DFT results

## hexagonal MoP, +1.5% shear strain between [0001] and [11-20]
GGA-PBEsol results
lowest Γ-point phonon frequency excluding acoustic modes (imaginary reported as negative): 397.9 1/cm
λ: 0.268
electron MFP at 300 K: 11.18 nm

## BaPt4O8 (R-3m)
PET-OMat-S (machine-learned potential) results
cell volume per atom: 17.3 Å^3/atom

## ReIr5 (Cmmm), -1.5% biaxial strain in the (001) plane
GGA-PBEsol results
remark: without LO-TO splitting
highest optical phonon frequency at Γ: 218 1/cm

## SrMgAu2Si2 (P-3m1)
TM results
E_f: -0.46 eV atom⁻¹

## La4Co3IrGe4 (I-42m)
HSE06 results
net magnetic moment μ: 0.46 Bohr magnetons per atom

## CaCu2Sn2 (C2/m), -1% uniaxial strain along [001]
GGA-PBEsol results
remark: without LO-TO splitting
highest optical phonon frequency at Γ: 226 1/cm

## In4GaPAs4 (R3m), +3% biaxial strain in the (0001) plane
r²SCAN results
remark: without LO-TO splitting
highest optical phonon frequency at Γ: 340 1/cm

## CuBS2 (I-42d), +2.25% biaxial strain in the (100) plane, other dimensions held
HSE06 results
theoretical E_g^dir: 2.941 eV
observed: CuBS2 (I-42d): optical gap = 3.61 eV (at an unstated temperature, by diffuse reflectance, on a powder)

## SrAg2GaGe (Imm2), on the lattice of SrZn2GaGe
optB86b-vdW results
density of electronic states g(E) within roughly 0.2 eV on either side of the Fermi level: 0.368 states/eV per atom

## BeZnTeSe (P1)
r²SCAN results
total (electronic + ionic) dielectric constant: 9.3

## MgGa2 (P6/mmm)
LAK results
cell volume per atom: 18.5 Å^3/atom
observed: MgGa2 (P63/mmc): volume = 19.01 Å³/atom (diffraction)

## MnFe (P-6m2)
HSE06 results
density of electronic states g(E) within roughly 0.2 eV on either side of the Fermi level: 0.709 states/eV per atom
mean Fermi velocity ⟨v_F⟩: 5.896 10⁵ m/s